When a (11-20)-oriented CdSnTe3 surface in R3m, rhombohedral (4.4 Å thick) is calculated with DFT (LDA), the ionization energy is 5.25 eV.
When a 2D sheet of 1T-hafnium disulfide (1-layer) is calculated with r2SCAN+rVV10, the ionization energy is 6.67 eV.
We ran DFT-PBEsol on the Ga_As (q = 0) defect (site 4 of 4) in In3Ga3As4Sb2 in P1, triclinic (pure-element reservoirs, 24-atom supercell) and found that its defect formation enthalpy ΔH_f is 1.59 eV.
When a (0001)-oriented hcp cadmium surface in P6_3/mmc, hexagonal (13.2 Å thick) is calculated with PBEsol+D3(BJ), the workfunction is 3.88 eV. As measured, Cd (hexagonal close-packed, P63/mmc) has a work function of 4.07 eV (photoelectric).
We ran DFT-PBE on a (11-20)-oriented Ga2AlAsSb2 surface in P3m1, trigonal (6.5 Å thick) and found that its surface energy per unit area is 0.51 J m⁻².
We ran DFT (LDA) on a (11-20)-oriented hexagonal molybdenum phosphide surface (8.0 Å thick) (remark: doubtful: it includes the strain energy of another functional's geometry) and found that its surface energy per unit area is 2.86 J m⁻².
We ran rVV10 on a 2D sheet of ordered Al0.25In0.75Se in P1, triclinic (1-layer) (remark: doubtful) and found that its electron affinity (EA) is 4.03 eV.
We ran DFT-PBEsol on a (11-20)-oriented anti-CdCl2-type cesium oxide surface in R-3m, rhombohedral (6.2 Å thick) and found that its calculated lowest direct band-gap energy E_dir is 0.876 eV. In experiments on bulk Cs2O (R-3m), the smallest direct gap is 2.2 eV (powder, 4.2 K, optical absorption).
We ran DFT-PBE on Ge4Si3C in P3m1 and found that its D(E) averaged from about 0.4 eV below to about 0.4 eV above E_F is 0.100 states/eV per atom.
We ran DFT-PBE on the Mo_Ti defect in TiNbH4 in R-3m, rhombohedral (1 out of 4) and found that its D(E) averaged from about 0.4 eV below to about 0.4 eV above E_F is 0.371 states/eV per atom.
We ran DFT-PBEsol on a (1 0 0)-oriented ordered Si0.5Ge0.5 surface in Imm2, orthorhombic (H-terminated 7.9 Å slab) and found that its electron affinity (EA) is 3.46 eV.
We ran PBE0 on ordered In0.5GaAl0.5O3 in P1, triclinic and found that its calculated VBM–CBM gap is 4.04 eV.
We ran MACE-MPA-0 (machine-learned potential) on In4Ga2As3P3 in P1 and found that its isotropic aggregate V_P is 4.510 km s⁻¹, its transverse sound velocity v_t of the polycrystalline aggregate is 2.384 km s⁻¹ and its elastic-constant Debye temperature T_D is 267.7 K.
We ran DFT-PBE on the V_O (q = 0) defect (site 2 of 6) in ordered Hf0.75Zr0.25O2 in Amm2, orthorhombic (24-atom simulation cell) and found that its displacement d_max of the most displaced host atom is 0.090 Å.
We ran PET-OMat-S (machine-learned potential) on the (10-10) surface of MgSiN2 (magnesium silicon nitride) in R-3m, rhombohedral (6.5 Å thick) and found that its surface energy per unit area is 2.96 J m⁻².
We ran DFT-PBEsol on a (0 0 1)-oriented columbite titanium dioxide surface (4.9 Å thick) and found that its calculated lowest direct band-gap energy E_dir is 2.498 eV. When bulk TiO2 (anatase, I41/amd) is measured, the smallest direct gap is 3.98 eV (experiment quoted from earlier work).
We ran PBE+D3(BJ) on a 2D sheet of InS (indium monosulfide) and found that its ionization energy is 6.55 eV.
We ran DFT-r2SCAN on a (10-10)-oriented KSnAs surface in P6_3mc, hexagonal (3.6 Å thick) and found that its mean distance to the closest neighbouring atom is 2.796 Å, its slab thickness d between the centres of the outermost atoms is 4.090 Å and its minimum interatomic distance is 2.605 Å.
We ran EAM (force field) on a (1 1 1)-oriented L12 FePd3 surface (6.7 Å thick) and found that its surface energy per unit area is 1.56 J m⁻².
We ran PBE+D3(BJ) on a 2D sheet of Ti2CO2 in I-4m2, tetragonal (3-layer stack) and found that its electron affinity (EA) is 5.76 eV.
We ran PBE+D3(BJ) on Janus PtSSe in P3m1 and found that its V/N is 18.4 Å³/atom.
We ran DFT-PBEsol on the V_La (q = 0) defect in LaCu2Ge2 in I4/mmm, tetragonal (pure-element reservoirs, 25-atom supercell) and found that its defect formation enthalpy ΔH_f is 4.70 eV.
We ran LAK on O substituting for C (next to 6 Ta) in HfTaAlC in P-3m1 (1 in 8) and found that its D(E) averaged from about 0.4 eV below to about 0.4 eV above E_F is 0.324 states/eV per atom.
We ran DFT-PBEsol on a (0 1 0)-oriented ordered Sn0.25Ge0.75Se0.5Te0.5 surface in Cm, monoclinic (4.1 Å thick) and found that its surface energy per unit area is 0.26 J m⁻².